Simulation summary

| formula | space group | system | experiment | functional | remark | result |
|---|---|---|---|---|---|---|
| ilmenite-type NbNaO3 | - | - | - | DFT (PBEsol) | - | second-order elastic constant C44 28.33 GPa; maximum zone-centre phonon frequency ω_max of the modelled cell 778.8 1/cm; ν (Hill average) 0.290; vL (polycrystal) 5.680 km s⁻¹; isotropic aggregate VS 3.087 km s⁻¹; Debye temperature from elastic wave velocities 438.3 K |
| LiMgPtSn | F-43m | - | - | DFT (PBEsol) | - | second-order elastic constant C44 76.35 GPa; ν (Hill average) 0.298; vL (polycrystal) 4.275 km s⁻¹; isotropic aggregate VS 2.293 km s⁻¹; Debye temperature from elastic wave velocities 299.5 K |
| Ru2GeHf | No. 123 | - | - | MACE-MPA-0 (machine-learned potential) | - | second-order elastic constant C44 90.09 GPa; ν (Hill average) 0.308; vL (polycrystal) 5.361 km s⁻¹; isotropic aggregate VS 2.825 km s⁻¹; Debye temperature from elastic wave velocities 378.9 K |
| Sc4C3 | No. 166 | - | - | PET-OMat-S+D3(BJ) (machine-learned potential) | - | second-order elastic constant C44 53.28 GPa; ν (Hill average) 0.355; vL (polycrystal) 7.283 km s⁻¹; isotropic aggregate VS 3.450 km s⁻¹; Debye temperature from elastic wave velocities 461.7 K |
| LiScGe | No. 186 | - | - | SevenNet-l3i5 (machine-learned potential) | doubtful | second-order elastic constant C44 44.87 GPa; ν (Hill average) 0.241; vL (polycrystal) 5.403 km s⁻¹; isotropic aggregate VS 3.154 km s⁻¹; Debye temperature from elastic wave velocities 405.2 K |
| SiGe | No. 164 | [0001] axis strained uniaxially by +2.4% | - | DFT (PBEsol) | - | second-order elastic constant C44 41.85 GPa; E_strained − E_unstrained 6.602 meV atom⁻¹; σ (uniaxial, tension positive) 4.172 GPa; ν (Hill average) 0.215; vL (polycrystal) 6.106 km s⁻¹; isotropic aggregate VS 3.678 km s⁻¹ |
| HgCdS2 | No. 115 | - | - | PET-OMAD-S (machine-learned potential) | - | second-order elastic constant C44 24.25 GPa; ν (Hill average) 0.378; vL (polycrystal) 3.581 km s⁻¹; isotropic aggregate VS 1.584 km s⁻¹; Debye temperature from elastic wave velocities 182.0 K |
| TiAgGa2 | I-4m2 | - | - | PET-OMat-S (machine-learned potential) | - | second-order elastic constant C44 24.65 GPa; ν (Hill average) 0.399; vL (polycrystal) 4.028 km s⁻¹; isotropic aggregate VS 1.653 km s⁻¹; Debye temperature from elastic wave velocities 217.6 K |
| MoSiC2 | No. 186 | - | - | PET-OMAD-S (machine-learned potential) | - | second-order elastic constant C44 49.42 GPa; ν (Hill average) 0.340; vL (polycrystal) 7.625 km s⁻¹; isotropic aggregate VS 3.754 km s⁻¹; Debye temperature from elastic wave velocities 556.9 K |
| MoWTaAs3 | No. 156 | - | - | SevenNet-0 (machine-learned potential) | - | second-order elastic constant C44 75.06 GPa; ν (Hill average) 0.369; vL (polycrystal) 4.524 km s⁻¹; isotropic aggregate VS 2.062 km s⁻¹; Debye temperature from elastic wave velocities 269.9 K |
| fcc Ir | - | - | C44 = 270 GPa (0 K), Poisson's ratio = 0.26 (fcc, 293 K), longitudinal speed of sound = 5.444 km/s (298 K, quasi-isotropic), transverse speed of sound = 3042 m/s (polycrystal, 293 K); Ir (Fm-3m): product of resistivity and mean free path = 3.8 10⁻¹⁶ Ω m² (film, 295 K, by Fuchs' model, Fuchs-Sondheimer fit of resistivity against thickness) | DFT (PBEsol) | - | second-order elastic constant C44 285.8 GPa; unscreened plasma energy averaged over polarisation directions 10.73 eV; product of resistivity and electron mean free path, averaged over directions 3.674 10⁻¹⁶ Ω m²; ν (Hill average) 0.238; vL (polycrystal) 5.609 km s⁻¹; isotropic aggregate VS 3.290 km s⁻¹ |
| δ-TiN | - | - | C44 = 163 GPa (cubic), Poisson's ratio = 0.19 (polycrystal, 298 K), longitudinal speed of sound = 9.4 km/s (Brillouin scattering), transverse speed of sound = 5.72 km/s (Brillouin scattering), Debye temperature = 636 K (B1, calorimetric, computed per mole of metal atoms only, low-temperature specific heat) | DFT (PBEsol) | - | second-order elastic constant C44 171.0 GPa; ν (Hill average) 0.227; vL (polycrystal) 10.15 km s⁻¹; isotropic aggregate VS 6.032 km s⁻¹; Debye temperature from elastic wave velocities 945.5 K |